{"formula": "TaAs", "sg": "I4₁md", "xc": "r²SCAN", "ρ [g/cm³]": 12.23, "DOS at the Fermi level [per eV per atom]": 0.04}
{"formula": "NeHg₂SbF₆", "sg": "P2/m", "xc": "r²SCAN+rVV10", "V/N [Å³/atom]": 18}
{"formula": "CaMgGeO4", "sg": "Pnma", "case": "temperature: 300", "xc": "Boltzmann equation in PET-MAD, on a structure that the potential relaxed and DFT didn't", "MLIP-BTE ⟨κ_lat⟩ at 300 K [W/(m K)]": 6.80, "lattice thermal conductivity along the most conductive direction at 300 K from the Boltzmann transport equation with a machine-learned potential [W/(m K)]": 7.86, "phonon thermal conductivity κph in the direction where it is lowest, from the Boltzmann equation with an ML potential at 300 K [W/(m K)]": 5.39, "κL anisotropy (max/min) at 300 K from the phonon BTE with an ML potential": 1.46, "isotopically pure mean κL at 300 K (MLIP, BTE) [W/(m K)]": 6.90, "MLIP-predicted mean relative line width of the phonon modes at 300 K from the Peierls-Boltzmann equation [%]": 1.6}
{"formula": "Mn₂SeS", "sg": "R3̄m", "xc": "r²SCAN+rVV10", "magnetization M [Bohr magnetons per atom]": 0.0}
{"formula": "Zr₂I₃Cl", "sg": "Cm", "xc": "r²SCAN", "DOS effective mass md* for holes [m_e]": 1.90, "separation ΔE between the top valence band and the next lower band at the hole band edge [eV]": 0.38, "closest approach in energy of the top valence band to the next lower band around the VBM [eV]": 0.22, "electron vs. hole anisotropy contrast": 15.1, "larger of the average electron and hole effective masses [m_e]": 1.28}
{"formula": "Li₆MgBr₆Cl₂", "sg": "Imm2", "xc": "r²SCAN, of the electrons alone, at long wavelengths", "n": 1.750, "Δn": 0.004}
{"formula": "YPt₂Si", "sg": "Pnma", "xc": "PBE", "V/N [Å³/atom]": 18}
{"formula": "CsAu2Bi2", "sg": "I4/mmm", "case": "wavelength: 1550, thickness: 10", "xc": "PBE", "minimum principal-axis plasma energy ħω_p,min [eV]": 2.34, "reflectance at 1550 nm [%]": 61, "plasmonic FOM (−Re ε/Im ε) at 1550 nm": 0.00, "L* value": 74, "a*": 11, "b* color value (+ yellow, − blue)": 5}
{"formula": "Sr₂CoTaO₆", "sg": "Fm3̄m", "case": "temperature: 300", "xc": "Boltzmann equation in r²SCAN+U", "r²SCAN-calculated mean κph at 300 K [W/(m K)]": 7.42}
{"formula": "NiAs-type TiS", "xc": "r²SCAN", "enthalpy of formation [eV/atom]": -1.4, "measured": "formation enthalpy -269.8 kJ/mol (thermochemical tables of Kubaschewski et al.)"}
{"formula": "Pb₂SiO₄", "sg": "Imm2", "xc": "r²SCAN", "enthalpy of formation [eV/atom]": -2.0, "measured": "Pb2SiO4 (phase not stated): formation enthalpy -1309 kJ/mol (crystalline state)"}
{"formula": "NaLiF₂", "sg": "P4̄m2", "xc": "HSE06, on the structure from r²SCAN+rVV10", "high-frequency dielectric constant (HSE06)": 1.70}
{"formula": "BiTeI", "sg": "P3m1", "case": "temperature: 600, bands: hse06", "xc": "Boltzmann transport with scattering in proportion to the density of states (r²SCAN's bands fitted to HSE06's, with spin-orbit coupling)", "thermopower of the undoped material at 600 K with DOS-proportional scattering [uV/K]": -262}
{"formula": "NiPtInSb", "sg": "P3m1", "xc": "r²SCAN", "enthalpy of formation [eV/atom]": -0.4}
{"formula": "K₃Nb(O₂)₄", "sg": "I4̄2m", "xc": "r²SCAN+rVV10", "magnetization M [Bohr magnetons per atom]": 0.0}
{"formula": "K2Cd2PbAs", "sg": "P4mm", "xc": "phonons alone in r²SCAN, at 300 K", "mean free path of conduction electrons at 300 K with the r2SCAN meta-GGA [nm]": 13.5}
{"formula": "Li₇In", "sg": "Fm3̄m", "xc": "anisotropic Eliashberg theory in r²SCAN", "superconducting transition temperature from anisotropic Eliashberg theory with the r2SCAN functional [K]": 1.4}
{"formula": "rutile SnO₂", "xc": "r²SCAN+rVV10", "ρ [g/cm³]": 6.95, "energy relative to competing phases [meV per atom]": -549, "cohesive energy per atom [eV/atom]": 5.01, "measured": "density 6.85 g/cm³ (rutile), cohesive energy 4.7372 eV per atom (tetragonal, 0 K)"}
{"formula": "Pd4ZnAl3", "sg": "R3", "xc": "r²SCAN", "hyperbolic bandwidth [eV]": 0.00, "chroma √(a*² + b*²)": 12, "L* value": 78, "a*": 2, "b* color value (+ yellow, − blue)": 12, "minimum principal-axis plasma energy ħω_p,min [eV]": 5.56}
{"formula": "InHI₂", "sg": "Immm", "xc": "DD-RSH-CAM with spin-orbit coupling", "calculated DD-RSH-CAM minimum direct gap minus fundamental gap [eV]": 1.10}
{"formula": "NaLi₂Ni₂N₂", "sg": "Cmmm", "xc": "r²SCAN+rVV10", "optical transmission window width above the lowest-energy plasmon [eV]": 0.36, "hyperbolic bandwidth [eV]": 2.78, "chroma √(a*² + b*²)": 1, "L* value": 73, "a*": -1, "b* color value (+ yellow, − blue)": 0.00}
{"formula": "NiAs-type PdSb", "xc": "PBEsol", "room-temperature resistivity [micro-ohm cm]": 14}
{"formula": "RbTi₂N₃", "sg": "P3̄m1", "xc": "r²SCAN", "enthalpy of formation [eV/atom]": -1.3}
{"formula": "Y₃RhSi₃", "sg": "C2/m", "xc": "r²SCAN+rVV10", "transport spin polarisation Pt (negative for minority spin) [%]": 0.0, "rms Fermi velocity [10⁵ m/s]": 2.72, "smallest unscreened plasma frequency for any polarisation direction [eV]": 1.91, "electron mean free path–resistivity product λρ_0 [10⁻¹⁶ Ω m²]": 28.6, "resistivity × electron MFP, best axis [10⁻¹⁶ Ω m²]": 21.9, "resistivity × electron MFP, worst axis [10⁻¹⁶ Ω m²]": 38.1}
{"formula": "beta-TeO2", "sg": "Pbca", "xc": "HSE06", "magnetization M [Bohr magnetons per atom]": 0.0}
{"formula": "Na4Cr2O8·3H2O", "sg": "Fdd2", "xc": "G0W0@r²SCAN", "smallest direct quasiparticle gap from G0W0 on top of r2SCAN [eV]": 5.94, "energy difference between the lowest direct and fundamental quasiparticle gaps (G₀W₀, r²SCAN starting point) [eV]": 0.01}
{"formula": "NaNbBr₈", "sg": "P1̄", "case": "nonmagnetic calculation", "xc": "optB86b-vdW", "calculated lowest direct bandgap [eV]": 1.19}
{"formula": "LaMgOsH6", "sg": "F-43m", "xc": "a learned potential, which relaxed it where DFT didn't", "MLIP equilibrium volume V0 [Å³/atom]": 10.23, "formation energy after relaxation with a machine-learned potential only [eV/atom]": -0.346, "ML-potential energy above competing phases at the potential's own optimised structure [meV per atom]": 117}
{"formula": "cubic Laves phase LuCo2", "sg": "Fd-3m", "xc": "r²SCAN", "enthalpy of formation [eV/atom]": -0.2}
{"formula": "HoAl3", "sg": "Pm-3m", "xc": "r²SCAN", "enthalpy of formation [eV/atom]": -0.5}
{"formula": "Na₆(CN₂)₂ClF", "sg": "P3̄m1", "xc": "HSE06", "calculated lowest direct bandgap [eV]": 3.84, "ρ [g/cm³]": 2.13, "energy relative to competing phases [meV per atom]": 103}
{"formula": "RbVCl₃F₃", "sg": "R3m", "xc": "the Bethe-Salpeter equation (on r²SCAN's bands)", "BSE-calculated electron–hole binding energy of the lowest-lying spin-singlet exciton [eV]": 2.243, "first bright exciton energy above S1 [meV]": 456, "total oscillator strength per unit volume of the lowest-energy bright exciton [per nm³]": 0.50, "exciton singlet–triplet splitting [meV]": 309.8}